First-principles data

compound  symmetry  system  method  remark  result  measured
LaSn  Pm-3m  -  DFT-HSE06  -  V/N 31 Å³/atom  -
α-SnSe  Pnma  +4.5% shear strain between [100] and [001]  r2SCANh  -  calculated smallest direct gap 1.544 eV  unstrained SnSe (orthorhombic (GeS-type, Pnma)): smallest direct gap = 1.07 eV (single crystal, 20 K, photoreflectance)
Fe₂Si  P-3m1  alternating spin-up and spin-down (11-20) planes  PBEsol+SOC  -  near-Fermi-level density of states (DOS, window half-width ≈ 0.4 eV) 0.845 states/eV per atom; largest orbital moment magnitude on any atom 0.048 μB  -
BeCu₂PbTe₄  C2  -  SevenNet-0 (machine-learned potential)  -  V/N 29 Å³/atom  -
YLuCl₂Br₄  C2  -  HSE06+D3  -  calculated smallest direct gap 5.431 eV  -
TiSi₃O₈  P2/m  +1.5% (001) biaxial strain, out-of-plane dimension fixed  optB86b-vdW  doubtful  conduction-band effective mass 1.13 m0  -
Li2CdSiS2Se2  Fmm2  -  DFT-HSE06  -  calculated VBM–CBM gap 3.0 eV  -
ZnBi₂O₄  C2/m  -  DFT-PBEsol  -  calculated VBM–CBM gap 1.5 eV  -